Computed values

When LaCuInGa2 [Imm2, #44] is calculated with DFT-r2SCAN, the atomic volume is 20.7 Å³/atom.
We ran PBEsol+DMFT on WRh4 [I4/m, #87] and found that its calculated energy band gap is 0.00 eV.
We ran optB86b-vdW on Nb2W3Mo4 [P-3m1, #164] and found that its mean density of states in a window of roughly ±0.2 eV centred on E_F is 0.435 states/eV per atom.
We ran DFT-HSE06 on Sn2Si4GeC [Pm, #6] (at p = 4.5 GPa) and found that its mean density of states in a window of roughly ±0.2 eV centred on E_F is 0.037 states/eV per atom.
When HgZnSSe [P63mc, #186] is calculated with B3PW91, the calculated energy band gap is 1.45 eV.
When MgB2Se4 [I4/m, #87] (in the MgB2S4 lattice) is calculated with DFT-r2SCAN, the second-order elastic constant C33 is 191.6 GPa, the second-order elastic constant C44 is 32.41 GPa, the Hill-averaged Poisson ratio is 0.301, the longitudinal sound speed in the polycrystalline material is 4.979 km s⁻¹, the transverse sound velocity v_t of the polycrystalline aggregate is 2.655 km s⁻¹ and the Debye temperature from elastic constants is 340.8 K.
When Ti5Ag3Ga2 [P3m1, #156] is calculated with PET-OMat-S (machine-learned potential), the incompressibility is 99 GPa.
We ran evGW0@r2SCAN on Sr2Nb2O7 [C2/m, #12] and found that its calculated energy band gap is 6.40 eV. In experiments on Sr2Nb2O7 (Cmc21), the optical gap is 3.87 eV (at an unstated temperature, by diffuse reflectance, on a powder).
We ran MACE-MPA-0 (machine-learned potential) on CoNi2Pd [P4/mmm] and found that its second-order elastic constant C44 is 121.8 GPa, its Hill-averaged Poisson ratio is 0.301, its longitudinal sound speed in the polycrystalline material is 5.782 km s⁻¹, its transverse sound velocity v_t of the polycrystalline aggregate is 3.085 km s⁻¹ and its Debye temperature from elastic constants is 445.3 K.
When Ti2TaC [P63/mmc] (at 10 GPa) is calculated with DFT-r2SCAN, the relative change in volume ΔV/V_0 is -5.053 %.
We ran DFT-PBEsol on MgSiO3 [P21/c, #14] (remark: without LO-TO splitting) and found that its highest phonon wavenumber at q = 0 (without LO–TO splitting) is 1128 cm⁻¹. Measurements on MgSiO3 (R-3) find a highest zone-centre phonon of 802 cm⁻¹ (powder, 293 K, Raman spectroscopy).
When ZnAc2O4 [I4/mmm, #139] ((001) biaxial strain, ε = +0.5%) is calculated with DFT-PBEsol, the atomic volume is 14.7 Å³/atom.
We ran DFT-PBEsol on LuMnOTe2 [C2/m, #12] and found that its magnetization M is 0.79 μ_B/atom.
When HfVSi [P4/nmm] is calculated with RPA@r2SCAN, the ΔH_f is -0.70 eV atom⁻¹.
We ran OFR2 on Mg2Al [Cmcm, #63] and found that its atomic volume is 19.7 Å³/atom.
When MnCo2Tl3 [P4/mmm, #123] is calculated with MACE-MPA-0 (machine-learned potential), the ΔH_f is 0.56 eV atom⁻¹.
We ran CAM-B3LYP on B-Ta2O5 and found that its calculated energy band gap is 7.84 eV. When Ta2O5 (phase not stated) is measured, the band gap is 4.0 eV.
We ran DFT-r2SCAN on Zr2TiGe [Cmcm, #63] and found that its mean density of states in a window of roughly ±0.2 eV centred on E_F is 0.784 states/eV per atom.
When In3S4 [R-3m, #166] is calculated with rev-vdW-DF2, the atomic volume is 22.5 Å³/atom. In the lab, In3S4 (Fd-3m) shows a volume of 22.02 Å³/atom (diffraction).
When MgSe2 [Pnnm, #58] is calculated with DFT-HSE06, the lattice constant a is 5.234 angstrom, the b lattice parameter is 6.464 angstrom, the unit cell dimension c is 4.089 angstrom, the density ρ is 4.375 g/cm^3 and the average nearest-neighbor distance is 2.474 angstrom.
We ran DFT-r2SCAN on Mg5CuNi2O8 [P4/mmm] (remark: doubtful) and found that its lattice constant a is 4.198 angstrom, its unit cell dimension c is 8.373 angstrom, its density ρ is 4.844 g/cm^3 and its average nearest-neighbor distance is 2.081 angstrom.
We ran AM05 on a 2D sheet of AgF and found that its ΔH_f is -0.82 eV atom⁻¹.
We ran SevenNet-l3i5 (machine-learned potential) on MgSiS3 [C2/c, #15] and found that its atomic volume is 20.4 Å³/atom.
We ran DFT-PBEsol on a 2D sheet of HfSSe (in the TaSSe lattice) and found that its calculated minimum vertical band gap is 0.579 eV.
We ran DFT-PBEsol on ordered Fe2Ga0.5Al2.5 [P4/mmm, #123] (NM calculation) and found that its lattice constant a is 2.907 angstrom, its unit cell dimension c is 14.46 angstrom, its density ρ is 5.815 g/cm^3 and its average nearest-neighbor distance is 2.466 angstrom.
When Ba2Ca2SbBiSe [I4mm, #107] is calculated with DFT-r2SCAN, the average electron effective mass is 0.25 m₀.
When Hf3Fe [Pm-3n, #223] is calculated with r2SCAN+rVV10 (remark: not the ground state), the atomic volume is 19.3 Å³/atom.
We ran DFT-r2SCAN on Ag2GaSbSe4 [Cmme, #67] and found that its mean density of states in a window of roughly ±0.4 eV centred on E_F is 0.241 states/eV per atom.
When L10 TiRh is calculated with r2SCAN+rVV10, the atomic volume is 14.7 Å³/atom. Experimentally, it has a volume of 14.95 Å³/atom (diffraction).
We ran DFT-HSE06 on Al4CN2O [I-42m, #121] and found that its calculated minimum vertical band gap is 3.612 eV, its G_VRH is 109.3 GPa, its aggregate Young's modulus Y (VRH) is 275.0 GPa, its second-order elastic constant C11 is 257.7 GPa, its second-order elastic constant C12 is 159.8 GPa and its second-order elastic constant C13 is 144.2 GPa.
When RuCo3Ag [R3m] (at 8 GPa) is calculated with DFT (LDA), the magnetization M is 0.91 μ_B/atom.
When TlNiScF6 [P312] is calculated with DFT-r2SCAN, the second-order elastic constant C44 is 13.77 GPa, the maximum local spin moment is 1.756 μ_B, the Hill-averaged Poisson ratio is 0.348, the longitudinal sound speed in the polycrystalline material is 3.584 km s⁻¹, the transverse sound velocity v_t of the polycrystalline aggregate is 1.732 km s⁻¹ and the Debye temperature from elastic constants is 226.1 K.